DFT results

crystal & space group & system & functional & remark & result & lab value \\
\hline
Sn$_2$Si$_2$Ge$_3$C & No. 8 & biaxial ε$_∥$ = -1.5%, (100) plane & PBE & - & length of lattice vector a 14.85 Å; b lattice parameter 3.822 Å; c 6.846 Å; calculated density 5.035 g cm⁻³; average distance from each atom to its closest neighbor 2.280 Å; minimum first-shell coordination distance d$_{min}$ of C 2.056 Å & - \\
HgLu$_2$S$_4$ & No. 227 & - & PBEsol & - & Voigt-Reuss-Hill Poisson ratio ν$_{VRH}$ 0.355; polycrystalline longitudinal sound velocity 3.897 km s⁻¹; S-wave velocity of the polycrystalline material 1.846 km s⁻¹; elastic-constant Debye temperature T$_D$ 215.5 K & - \\
NbS$_2$Cl$_2$ & No. 12 & -3.6% [001] uniaxial strain & WC & - & directional harmonic mean hole mass ⟨1/m$_h$*⟩⁻¹ 1.957 mₑ & - \\
high quartz (SiO$_2$) & - & - & MACE-MPA-0 (machine-learned potential) & - & relative energy vs. the Cc polymorph 11.89 meV atom⁻¹ & - \\
Zr$_3$Sr$_2$BaO$_9$ & No. 164 & - & PBE & - & m$_e$* 0.51 mₑ & - \\
Sn$_4$PbTe$_5$ & No. 139 & - & PET-MAD-S 1.6 (machine-learned potential) & - & atomic volume 33 Å³ per atom & - \\
NiPt$_8$Fe$_7$ & No. 65 & - & PBEsol & - & atomic volume 13 Å³ per atom & - \\
Hf3TiN4 & R-3m & - & r2SCAN & - & calculated band gap 0.0 eV & - \\
rhombohedral NbKO$_3$ & No. 160 & biaxial ε$_∥$ = +1%, (0001) plane & CHGNet 0.3.0 (machine-learned potential) & - & atomic volume 14 Å³ per atom & unstrained NbKO3 (P4mm): volume 12.98 Å³/atom (diffraction) \\
W$_2$C & No. 162 & biaxial ε$_∥$ = -1.5%, (0001) plane & WC & - & calculated band gap 0.0 eV & unstrained W2C (hexagonal): band gap 0 eV (a metal, no gap) \\
Ga$_3$PAs$_2$ & No. 156 & - & r2SCAN & - & second-order elastic constant C$_{33}$ 163.7 GPa; second-order elastic constant C$_{44}$ 45.21 GPa; Voigt-Reuss-Hill Poisson ratio ν$_{VRH}$ 0.230; estimated Vickers hardness (empirical correlation) 7.684 GPa; polycrystalline longitudinal sound velocity 5.424 km s⁻¹; S-wave velocity of the polycrystalline material 3.212 km s⁻¹ & - \\
SnS$_2$ & - & two-dimensional structure & r2SCAN & without LO-TO splitting & highest optical phonon frequency at Γ 360 cm^-1 & - \\